Computed values

With PET-MAD-S 1.6 (machine-learned potential), we obtain for TaNbSi4 (Cm, monoclinic) a formation energy of -0.08 eV/atom. Calculations on PtB (platinum monoboride) (P-3m1, trigonal) with TM yield a formation energy of -0.16 eV/atom. Calculations on Ti5CuAl4 (P4/mmm, tetragonal) with SCAN (remark: doubtful: it includes the strain energy of another functional's geometry) yield a formation energy of -0.39 eV/atom. With TM, we obtain for YAlO3 (yttrium monoaluminate) (R-3, rhombohedral) a formation energy of -3.29 eV/atom. In the lab, YAlO3 (perovskite, Pnma) shows a formation enthalpy of -1813.4 kJ/mol (298 K). Calculations on TiNbC (R-3m, rhombohedral) with SevenNet-0 (machine-learned potential) yield a formation energy of -0.65 eV/atom. Calculations on Ga4SnAs2Se (I-42m) with r²SCAN yield a formation energy of -0.35 eV/atom. Calculations on Zr2Se (P6_3/mmc, hexagonal) with RPA@r²SCAN yield a formation energy of -1.02 eV/atom. With DFT-LDA, we obtain for LiTaO3 (P-1) (remark: doubtful: it includes the strain energy of another functional's geometry) a formation energy of -2.97 eV/atom. In experiments on LiTaO3 (rhombohedral, R3c), the formation enthalpy is -1416 kJ/mol (powder, 298 K, oxide melt solution calorimetry with thermochemical cycle). With PET-OMAD-S (machine-learned potential), we obtain for ZrAuIn (Cmcm, orthorhombic) a formation energy of -0.45 eV/atom. With vdW-DF-cx, we obtain for Li2ZnBrCl3 (Cm) a formation energy of -1.60 eV/atom. Calculations on HfSi (hafnium monosilicide) (F-43m, cubic) with GGA-PBEsol yield a formation energy of 0.60 eV/atom. When HfSi (Pnma) is measured, the formation enthalpy is -34 kcal/mol (298 K, listed as formation energy). With GGA-PBEsol, we obtain for InAlGe2 (P4/mmm, tetragonal) a formation energy of 0.13 eV/atom.